First-principles data

ZnGa$_{2}$S$_{2}$Te$_{2}$ (C2) / HISS / calculated smallest direct gap: 2.150 eV / shear modulus (Hill average): 26.80 GPa / Young's modulus (Hill average): 66.96 GPa / Poisson's ratio (Hill average): 0.249 / longitudinal speed of sound in a polycrystal: 4.072 km/s / transverse speed of sound in a polycrystal: 2.353 km/s
BeMgZn$_{2}$Te$_{4}$ (P$\bar{4}$2m) / DD-PBE0+SOC / calculated smallest direct gap: 2.285 eV
WGaAl$_{2}$ (I4/mmm) / MACE-MPA-0 (machine-learned potential) (remark: without LO-TO splitting) / top optical phonon: 299 cm⁻¹
ordered Sc$_{0.5}$Al$_{0.5}$N (P2/m) / DFT (PBEsol) / shear modulus (Hill average): 162.8 GPa / Young's modulus (Hill average): 394.2 GPa / Poisson's ratio (Hill average): 0.211 / longitudinal speed of sound in a polycrystal: 10.25 km/s / transverse speed of sound in a polycrystal: 6.207 km/s
BeCd$_{3}$Se$_{2}$Te$_{2}$ (Pmm2) / HSE12s / calculated band gap: 1.6 eV
8H-zinc(II) sulfide, under biaxial strain of -0.8% in the (11$\bar{2}$0) plane / DFT (PBEsol) / volume: 19 Å³ per atom [observed: unstrained ZnS (8-layer polytype, P63mc): volume = 19.71 Å³/atom (diffraction)]
TiSnSe$_{4}$ (P$\bar{3}$m1) / rev-vdW-DF2 / elastic constant C33: 33.32 GPa / elastic constant C44: 9.06 GPa / Poisson's ratio (Hill average): 0.264
BaB2GeO6 (R-3) / r2SCAN meta-GGA / lowest optical phonon at the zone centre (negative if imaginary): 105.5 cm⁻¹ / mean electronic relative permittivity: 3.097 / long-wavelength refractive index (mean over directions): 1.760 / birefringence (extraordinary less ordinary index): -0.091
TiNbGaAl (Pmmm) / HISS / calculated band gap: 0.0 eV
Au$_{5}$Li (P4/mmm) / DFT (PBEsol) (remark: doubtful) / density of states within about 0.2 eV of the Fermi level: 0.243 states/eV per atom
Pd$_{2}$AsTe (P$\bar{6}$m2) / DFT (PBEsol) / volume: 19 Å³ per atom
NiAs-type titanium arsenide (P6$_{3}$/mmc), at a pressure of 2 GPa / DFT (PBEsol) / volume: 17 Å³ per atom
Co$_{2}$NiGe$_{2}$ (R3m), uniaxial strain ε = +1.6% along [11$\bar{2}$0] / r2SCAN meta-GGA (remark: without LO-TO splitting) / top optical phonon: 279 cm⁻¹
hcp cadmium metal / HSE06 hybrid DFT / volume: 22 Å³ per atom [observed: volume = 21.59 Å³/atom (diffraction)]
FeNiAl$_{2}$ (P4/mmm) / r2SCAN meta-GGA (remark: without LO-TO splitting) / top optical phonon: 405 cm⁻¹
Si$_{4}$C$_{3}$Ge (P$\bar{4}$3m), under biaxial strain of +1% in the (001) plane / r2SCAN meta-GGA / density of states within about 0.2 eV of the Fermi level: 0.107 states/eV per atom / energy relative to the unstrained cell: 2.463 meV/atom / mean in-plane stress, positive in tension: 3.167 GPa